PBEsol predicts that orthorhombic Hf1 O4 Zr1 (space group No. 30) has a lowest optical phonon at the zone centre (negative if imaginary) of 112.5 cm⁻¹, a mean electronic relative permittivity of 4.942 and a long-wavelength refractive index (mean over directions) of 2.223.
PBE gives cubic W (space group No. 229) a density of 18.89 g/cm³, a mean distance to the nearest neighbour of 2.759 Å, a lattice constant a of 3.185 Å and a mean distance from the W site to its 8 nearest neighbours of 2.759 Å. Measurements on it find a density of 19.3 g/cm³ (cubic) and a = 3.16 Å (powder, Debye-Scherrer X-ray diffraction).
MEAM (force field) predicts that wurtzite AlN (space group P63mc) (+2.4% uniaxial strain along [0001]) has a volume of 10.5 Å³/atom. Experiment gives unstrained AlN (P63mc) a volume of 10.43 Å³/atom (diffraction).
PBEsol predicts that orthorhombic Ga2 In1 N2 Sb1 (space group No. 44) (-2% equibiaxial strain in (001)) has a density of states within about 0.2 eV of the Fermi level of 0.168 states/eV per atom and a mean in-plane stress, positive in tension of -3.187 GPa.
PBE gives monoclinic Al2 In1 Ni1 (space group No. 10) (+1.2% equibiaxial strain in (001)) a lattice constant a of 5.353 Å, a lattice constant b of 3.076 Å, a lattice constant c of 8.560 Å, a density of 5.479 g/cm³, a mean distance to the nearest neighbour of 2.637 Å and a shortest distance from In to its first shell of neighbours of 2.606 Å.
MACE-MPA-0 (machine-learned potential) predicts that tetragonal Cd3 S2 Te1 (space group No. 139) has a volume of 23.7 Å³/atom.
mBJ predicts that 6H-SiC (-1.6% equibiaxial strain in (0001)) has a hole mass (harmonic mean over directions) of 0.697 m_e. Measurements on unstrained SiC (6H, P63mc) find a hole mass of 1 m_e (single overall value).
PBE predicts that orthorhombic PtSi (space group Pnma) (+1.5% biaxial strain in the (001) plane) has a longest distance from Si to its first shell of neighbours of 2.929 Å and a strain normal to the (001) plane of -1.344 %.
r²SCAN+rVV10 gives rhombohedral C1 Hf1 Si1 Sn1 (space group No. 160) a density of states within about 0.2 eV of the Fermi level of 0.525 states/eV per atom.
PBEsol predicts that tetragonal Li2 Nb1 O6 Ta1 (space group No. 83) has an energy of formation of -2.64 eV/atom.
SCAN predicts that hexagonal Mo1 Re1 S4 (space group No. 187) (remark: doubtful: it includes the strain energy of another functional's geometry) has an energy of formation of -0.62 eV/atom.
PBEsol gives hexagonal Ge2 Ni1 Pd2 Ru1 (space group No. 187) a density of states within about 0.2 eV of the Fermi level of 0.557 states/eV per atom.
GFN1-xTB (tight binding) gives rhombohedral As6 In7 P1 (space group No. 160) a volume of 27.9 Å³/atom.
PET-MAD-S 1.6+D3(BJ) (machine-learned potential) predicts that tetragonal La2 Pb1 S4 (space group No. 122) (-3% axial strain in the [110] direction) has a volume of 23.9 Å³/atom.
HSE06@PBE predicts that CdHgSTe (space group P2) (+3% biaxial strain in the (100) plane) has a calculated band gap of 0.88 eV.
vdW-DF-C09 predicts that monoclinic Co1 Ni3 Si8 (space group No. 12) has a density of states within about 0.4 eV of the Fermi level of 0.208 states/eV per atom.